First-principles data

crystal; symmetry; system; functional; cell volume per atom [Å^3/atom]; lab value
CdZn₅S₆; No. 156; at 1 GPa; Stillinger-Weber (force field); 20; -
La₂Au₄AgGa; No. 166; -; DFT (PBE); 23; -
InAgSi₂O₆; No. 121; at 8 GPa; r2SCAN meta-GGA; 9; -
Sn5Si6; C2/c; at 2 GPa; PET-OMat-S (machine-learned potential); 22; -
ordered In₀.₅Ga₀.₅S₀.₅Te₀.₅; No. 69; at 2 GPa; PET-OMat-S (machine-learned potential); 26; -
Ba₂ZrVO₆; No. 123; -; DFT (PBE); 14; -
YTaO4; P-4m2; at 6 GPa; DFT (PBEsol); 11; YTaO4 (P2/c) at ambient pressure: volume 12.25 Å³/atom (diffraction)
wurtzite GaAs; P63mc; +0.75% uniaxial strain along [0001]; r2SCAN meta-GGA; 23; unstrained GaAs (F-43m): volume 22.59 Å³/atom (diffraction)
Ge₅Si₂C; No. 156; -3% uniaxial strain along [11-20]; DFT (PBEsol); 19; -
HfVS4; Pc; -; DFT (PBE); 19; -
CuIn₃; No. 194; -; DFT (PBEsol); 22; -
KLaZrTiO₆; No. 10; at 1.5 GPa; PET-OMat-S (machine-learned potential); 13; -